Q: What does r2SCAN+SOC give for tetragonal Sr2HfSe4 [I4/mmm]?
A: The ΔEf is -1.9 eV per atom.

Q: What does r2SCAN give for V4C2PS [P-6m2]?
A: The ΔEf is -0.8 eV per atom.

Q: What does HSE06 give for trigonal GaAl3PAs3 [P3m1]?
A: The calculated direct gap Eg,dir is 2.169 eV.

Task: estimate the r2SCAN+SOC result for hexagonal MgYAu2 [P6_3/mmc].
Answer: ΔEf -0.9 eV per atom

When unstrained Co2Si (Pnma) is measured, the volume is 10.89 Å³/atom (diffraction).
Q: What does r2SCAN give for cubic Co2Si [Fm-3m] (biaxially strained by +2% in the (001) plane)?
A: The atomic volume is 12 A^3/atom.

Q: What does optB88-vdW give for tetragonal Cs2PdH4 [P4_2/mnm] (ε_[001] = +2.4%, uniaxial)?
A: The strain energy is 0.568 meV/atom and the tension-positive uniaxial stress is 0.319 GPa.

Q: What does HSE06 give for orthorhombic SiIn [Amm2] (remark: doubtful: it relaxed to a cell whose proportions differ from the given one's by over 8%)?
A: The average DOS within approximately ±0.2 eV of the Fermi level is 0.270 states/eV per atom.

Task: estimate the PBEsol result for monoclinic CsBeAs [C2/m].
Answer: calculated E_gap 1.5 eV